Calculated properties

PBEsol+D3 gives a free-standing 2D crystal of ordered In0.5Ga0.5Se0.25S0.75 (remark: doubtful) a CBM depth below vacuum of 4.32 eV.
DFT-PBEsol predicts that an alpha-ytterbium dihydride(1 1 0) slab (5.9 Å thick) (remark: 4f levels left out) has a CBM depth below vacuum of 1.79 eV.
r²SCAN+D4 gives a lanthanum copper oxyselenide(1 0 0) slab (space group P4/nmm) (4.0 Å thick) a CBM depth below vacuum of 2.63 eV.
HSE06@PBE gives a sheet of Bi2Sb2Se3Te3 (space group Cm) (2 layers) (remark: doubtful) a CBM depth below vacuum of 4.99 eV.
DFT-PBEsol predicts that a free-standing 2D crystal of B6PN5 has a CBM depth below vacuum of 2.13 eV.
DFT (LDA) gives the (110) surface of zinc-blende HfC (space group F-43m) (14.1 Å film) a CBM depth below vacuum of 2.94 eV.
DFT-PBEsol predicts that the (010) surface of Na5LiC6 (space group Imm2) (6.1 Å film) has a CBM depth below vacuum of 1.22 eV.
HSE06@PBE predicts that a (0 1 0) slab of scotlandite (lead sulfite) (5.4 Å thick) has a CBM depth below vacuum of 2.49 eV.
PBEsol+D3(BJ) predicts that a free-standing 2D crystal of Sn2GeSe6 (space group C2/m) (1-layer) has a CBM depth below vacuum of 5.50 eV.
PBE+D3 predicts that a free-standing 2D crystal of antimony selenide (space group Pnma) (1-layer) has a CBM depth below vacuum of 4.50 eV. In the lab, Sb2Se3 (Pnma) shows an electron affinity of 4.15 eV.
r²SCAN+rVV10 predicts that an ordered Mg0.5Cd0.5S(11-20) slab (space group P3m1) (12.2 Å thick) has a CBM depth below vacuum of 3.74 eV.
HSE06@PBE gives In substituting for Zr in a sheet of HfZrN2Cl2 (1 in 4) (remark: doubtful) a CBM depth below vacuum of 5.93 eV.
DFT (LDA) gives the (010) surface of GeSi2N4 (space group P21/m) (7.4 Å film) a CBM depth below vacuum of 5.11 eV.
HSE06@PBE predicts that an ordered Mg0.5Zn0.5S0.5Se0.5(11-20) slab (space group P3m1) (4.0 Å thick) has a CBM depth below vacuum of 2.98 eV.
DFT-PBEsol gives a (110)-cut slab of mercury selenide (~9 Å thick, outermost Se replaced by Te) a CBM depth below vacuum of 4.34 eV.
r²SCAN+D3(BJ) predicts that the (10-10) surface of wurtzite MgO (space group P63mc) (14.3 Å film) has a CBM depth below vacuum of 2.16 eV. As measured, MgO (Fm-3m) has an electron affinity of 1 eV.
DFT-PBE gives a germanium(0 0 1) slab (film thickness: 8.6 Å, termination: H) a CBM depth below vacuum of 3.75 eV.
HSE06@PBE predicts that a zinc silicon nitride(11-20) slab (space group R3m) (4.6 Å thick) has a CBM depth below vacuum of 4.28 eV.
TPSS predicts that a GaAl2As3(1 0 0) slab (space group I-4m2) (8.0 Å thick) has a CBM depth below vacuum of 4.15 eV.
DFT-PBEsol gives a wurtzite gallium arsenide(11-20) slab (space group P63mc) (8.0 Å thick) a CBM depth below vacuum of 3.85 eV. Experiment gives GaAs (F-43m) an electron affinity of 4.07 eV (300 K).
DFT-PBEsol gives the (11-20) surface of LiCl (space group P63mc) (13.7 Å film) a CBM depth below vacuum of 1.82 eV.
HSE06@PBE gives the (110) surface of AlSb (space group F-43m) (13.2 Å film) a CBM depth below vacuum of 3.88 eV. Experiment gives it an electron affinity of 3.65 eV (single crystal, (110) face, photoelectric threshold minus gap).
PBE0@PBE predicts that a free-standing 2D crystal of 2H-tungsten ditelluride (space group P63/mmc) (number of layers: 2) has a CBM depth below vacuum of 3.09 eV.
PBEsol+D3(BJ) gives a free-standing 2D crystal of GaTeCl (space group Pnnm) (number of layers: 2) a CBM depth below vacuum of 4.04 eV.
PBE0@PBE predicts that a zirconium disulfide(0 1 0) slab (space group P21/c) (12.7 Å thick) has a CBM depth below vacuum of 2.57 eV.
PBE0@PBE gives a (001)-cut slab of aluminum nitride (~10 Å thick, outermost Al replaced by In) a CBM depth below vacuum of 1.18 eV.
DFT-r2SCAN predicts that the (11-20) surface of wurtzite SiGe (space group P63mc) (3.9 Å film, hydrogen-capped) has a CBM depth below vacuum of 2.43 eV.
DFT-HSE06 predicts that a silicon disulfide(0 0 1) slab (space group Pa-3) (11.4 Å thick) (remark: doubtful: the cells may differ in a second way, such as a distortion that only some of them made, so their differences needn't come from the stated change) has a CBM depth below vacuum of 3.14 eV.
DFT-PBEsol gives a hexagonal cadmium telluride(10-10) slab (7.9 Å thick) a CBM depth below vacuum of 3.88 eV. In experiments on CdTe (zinc blende, F-43m), the electron affinity is 4.28 eV (300 K).
DFT (LDA) predicts that the (11-20) surface of In5As4Sb (space group R3m) (4.4 Å film) has a CBM depth below vacuum of 3.78 eV.
DFT-r2SCAN gives the (100) surface of CsCrCl3 (space group C2/m) (12.4 Å film) (remark: not the ground state) a CBM depth below vacuum of 2.71 eV.
HSE06+D3(BJ) predicts that the (110) surface of zinc-blende ZnS (space group F-43m) (5.7 Å film) has a CBM depth below vacuum of 3.29 eV. Experimentally, it has an electron affinity of 3.8 eV ((110) face, photoemission ionisation energy minus band gap).